DFT results

We ran DFT-r2SCAN on intermetallic Ba<sub>2</sub>Au<sub>2</sub>In (space group No. 127) and found that its N_5d(E<sub>F</sub>) of Ba in states/(eV·Ba atom) is 0.69, its N_5d(E<sub>F</sub>) of Au in states/(eV·Au atom) is 0.050, its N_5s(E<sub>F</sub>) of In in states/(eV·In atom) is 0.042 and its N_5p(E<sub>F</sub>) of In in states/(eV·In atom) is 1.19. When intermetallic EuHgSn (space group No. 186) is calculated with DFT-r2SCAN, the unsigned on-site spin magnetic moment (Eu, w/ SOC) is 6.83 μB and the total spin magnetization with SOC is 6.98 μB per formula unit. When LiBaTmCl<sub>6</sub> (lithium barium thulium chloride) (space group No. 163) is calculated with r2SCAN+rVV10, the closest Li–Cl contact distance is 2.56 Å, the closest Tm–Cl contact distance is 2.59 Å and the closest Ba–Cl contact distance is 3.06 Å. When intermetallic Ti<sub>2</sub>RuIr (space group No. 225) is calculated with DFT-r2SCAN, the net magnetization is 0.04 Bohr magnetons per atom. We ran DFT-r2SCAN on YMnCoP<sub>2</sub> (yttrium manganese cobalt phosphide) (space group No. 119) and found that its Drude plasma frequency is 3.85 eV, its v<sub>F</sub>,rms is 4.73 ×10⁵ m/s, its resistivity–mean free path product (ρλ) is 15.9 ×10⁻¹⁶ Ω m², its smallest principal plasma frequency is 3.30 eV, its largest principal plasma frequency is 4.75 eV and its figure of merit ρλ along the optimal transport axis is 10.9 ×10⁻¹⁶ Ω m². Experimentally, MnScO3 (P63cm) has an ordered moment of 4 μB (hexagonal YMnO3 type, for Mn, approximate, neutron diffraction). When MnScO<sub>3</sub> (manganese scandium oxide) (space group No. 185) is calculated with DFT-HSE06, the magnitude of the largest Mn magnetic moment within atomic spheres is 3.24 μB. Experimentally, OsSe2 (Pa-3) has a volume of 17.52 Å³/atom (diffraction). We ran DFT-r2SCAN on pyrite-type osmium diselenide and found that its volume per atom is 17.8 Å3/atom. We ran DFT-r2SCAN on Nb4InC2Bi (space group P-6m2) and found that its DOS at the Fermi level is 0.42 per eV per atom. When Cs2KZn2F7 (space group I4/mmm) is calculated with DFT-r2SCAN, the closest Zn–F contact distance is 1.99 Å, the closest K–F contact distance is 2.85 Å and the closest Cs–F contact distance is 2.95 Å. We ran DFT-r2SCAN on intermetallic Sc<sub>4</sub>CuAgGa<sub>2</sub> (space group No. 166) and found that its absorption cross section per unit volume of a small sphere in water from 400 to 700 nm is 17 μm²/μm³ and its absorption cross section per unit volume of a small sphere in water from 700 to 1350 nm is 7.2 μm²/μm³. When LiGdCr<sub>2</sub>O<sub>8</sub> (lithium gadolinium chromium oxide) (space group No. 119) is calculated with DFT-r2SCAN, the valence band edge splitting ΔE<sub>v</sub> between spin channels is 0.01 eV and the energy of the other spin channel's band edge above the conduction band minimum is 0.08 eV. We ran DFT-r2SCAN on ZnMnSe<sub>2</sub> (zinc manganese selenide) (space group No. 160) and found that its valence-band hole effective mass within the ab plane is 1.3 m0 and its hole effective mass along c is 0.47 m0. We ran DFT-r2SCAN on zinc orthoarsenite (Zn<sub>3</sub>As<sub>2</sub>O<sub>6</sub>) (space group No. 14) and found that its electron effective mass along a direction 17° from [001] is 1.4 m0, its electron effective mass at 17° from the normal to the bc plane is 1.7 m0 and its electron effective mass along b is 2.2 m0. We ran DFT-r2SCAN on Y<sub>4</sub>ZnSe<sub>3</sub> (yttrium zinc selenide) (space group No. 221) and found that its closest Y–Se contact distance is 2.89 Å and its closest Y–Zn contact distance is 2.89 Å. We ran DFT-r2SCAN on CrNiPd2 (space group P4/mmm) and found that its unscreened intraband plasma energy is 4.99 eV, its lowest of the three principal unscreened plasma energies is 4.80 eV, its LSPR quality factor −ε′/ε″ (λ = 633 nm) is 0.45, its solar absorptance at zero transmittance is 31 %, its daylight transmission at 10 nm thickness is 28 % and its energy width ΔE of the hyperbolic window is 0.00 eV. When intermetallic InGa<sub>2</sub>Sn (space group No. 63) is calculated with DFT-r2SCAN, the d<sub>NN</sub>(Ga–Ga) is 2.66 Å, the closest Ga–Sn contact distance is 2.92 Å and the closest In–Ga contact distance is 3.10 Å.